Computed values

When GeO2 (phase not stated) is measured, the density is 4.228 g/cm³ (given as specific gravity). When germanium(IV) oxide (#141) is calculated with PBEsol, the length of lattice vector a is 3.724 Å, the c-axis length is 9.090 Å, the mass per unit volume is 5.513 g/cm^3 and the mean NN distance is 1.876 Å.
In experiments on LiCuO (I4/mmm), a = 8.514, c = 3.809 Å (diffraction). We ran r2SCAN on LiCuO (#139) and found that its length of lattice vector a is 8.393 Å, its c-axis length is 3.824 Å, its mass per unit volume is 4.266 g/cm^3 and its mean NN distance is 1.873 Å.
When LiTl4F5 (#87) is calculated with r2SCAN, the length of lattice vector a is 9.670 Å, the c-axis length is 3.895 Å, the mass per unit volume is 8.384 g/cm^3 and the mean NN distance is 2.244 Å.
Experiment gives TiO2 (I41/amd) a = 3.776, c = 9.486 Å (anatase) and a density of 3.84 g/cm³ (anatase). We ran r2SCAN on anatase titanium(IV) oxide and found that its length of lattice vector a is 3.778 Å, its c-axis length is 9.584 Å, its mass per unit volume is 3.878 g/cm^3, its mean NN distance is 1.933 Å, its min. O–1NN distance is 1.933 Å and its longest center-to-vertex distance in the O coordination polyhedron is 1.986 Å.
In experiments on unstrained CoSi2 (Fm-3m), the density is 4.9 g/cm³ (300 K). In experiments on unstrained CoSi2 (fluorite, Fm-3m), a = 5.365 Å (298 K). When fluorite-type cobalt disilicide (#225) (-1% uniaxial deformation along [111]) is calculated with r2SCAN, the length of lattice vector a is 5.307 Å, the mass per unit volume is 5.117 g/cm^3, the mean NN distance is 2.290 Å, the min. Si–1NN distance is 2.290 Å, the longest center-to-vertex distance in the Si coordination polyhedron is 2.301 Å and the mean transverse strain ε_trans is 0.265 %.
We ran HSE06 on SrMg2H6 (#123) and found that its length of lattice vector a is 3.785 Å, its c-axis length is 7.977 Å, its mass per unit volume is 2.067 g/cm^3 and its mean NN distance is 1.995 Å.
Measurements on unstrained TiN (cubic, Fm-3m) find a density of 5.39 g/cm³ (298 K, from lattice constants). Measurements on unstrained TiN (rock salt, Fm-3m) find a = 4.24 Å (300 K). We ran r2SCAN on rocksalt titanium(III) nitride (#225) ((111) in-plane biaxial strain of +1%) and found that its length of lattice vector a is 4.252 Å, its mass per unit volume is 5.348 g/cm^3, its mean NN distance is 2.126 Å, its min. N–1NN distance is 2.126 Å, its longest center-to-vertex distance in the N coordination polyhedron is 2.126 Å and its strain along the (111) plane normal is -0.643 %.
We ran r2SCAN on Rb2CuAgZn2Se4 (#12) and found that its length of lattice vector a is 13.96 Å, its cell parameter along the b axis is 6.053 Å, its c-axis length is 6.372 Å, its mass per unit volume is 4.870 g/cm^3, its mean NN distance is 2.635 Å and its conventional unit-cell parameter β is 91.48 °.
When InGa3PSb3 (#156) (+2% uniaxial deformation along [0001]) is calculated with r2SCAN, the length of lattice vector a is 4.265 Å, the c-axis length is 14.48 Å, the mass per unit volume is 5.244 g/cm^3, the mean NN distance is 2.590 Å, the min. Ga–1NN distance is 2.406 Å and the longest center-to-vertex distance in the Ga coordination polyhedron is 2.710 Å.
We ran r²SCAN+D3(BJ) on HfSnS2Se2 (#8) (-1.5% uniaxial deformation along [001]) and found that its length of lattice vector a is 13.70 Å, its cell parameter along the b axis is 3.721 Å, its c-axis length is 6.419 Å, its mass per unit volume is 5.896 g/cm^3, its mean NN distance is 2.577 Å and its min. Sn–1NN distance is 2.600 Å.
We ran HSE06 on CdZn4S3Te2 (#160) and found that its length of lattice vector a is 4.108 Å, its c-axis length is 50.43 Å, its mass per unit volume is 4.904 g/cm^3, its mean NN distance is 2.422 Å, its min. Zn–1NN distance is 2.329 Å and its longest center-to-vertex distance in the Zn coordination polyhedron is 2.654 Å.
When TiMo2Se6 (P3m1) is calculated with r²SCAN+D3(BJ), the length of lattice vector a is 3.358 Å, the c-axis length is 19.22 Å, the mass per unit volume is 6.313 g/cm^3, the mean NN distance is 2.534 Å, the min. Mo–1NN distance is 2.535 Å and the longest center-to-vertex distance in the Mo coordination polyhedron is 2.538 Å.
When CaCo2SiSb (#107) ((001) in-plane biaxial strain of -2.4%) is calculated with r2SCAN, the length of lattice vector a is 3.880 Å, the c-axis length is 11.08 Å, the mass per unit volume is 6.129 g/cm^3, the mean NN distance is 2.435 Å, the min. Sb–1NN distance is 2.475 Å and the longest center-to-vertex distance in the Sb coordination polyhedron is 2.475 Å.
When Ga2PbBr6 (#146) ((0001) in-plane biaxial strain of -4.5%) is calculated with HSE06+D3, the length of lattice vector a is 6.682 Å, the c-axis length is 23.12 Å, the mass per unit volume is 4.603 g/cm^3, the mean NN distance is 2.459 Å, the min. Pb–1NN distance is 3.059 Å and the longest center-to-vertex distance in the Pb coordination polyhedron is 3.060 Å.
When Ag2CuAl (#99) is calculated with r2SCAN, the length of lattice vector a is 3.019 Å, the c-axis length is 6.641 Å, the mass per unit volume is 8.404 g/cm^3 and the mean NN distance is 2.613 Å.
We ran r²SCAN+rVV10 on MoTeS4 (#10) and found that its length of lattice vector a is 6.150 Å, its cell parameter along the b axis is 3.656 Å, its c-axis length is 6.420 Å, its mass per unit volume is 4.298 g/cm^3, its mean NN distance is 2.487 Å and its conventional unit-cell parameter β is 109.7 °.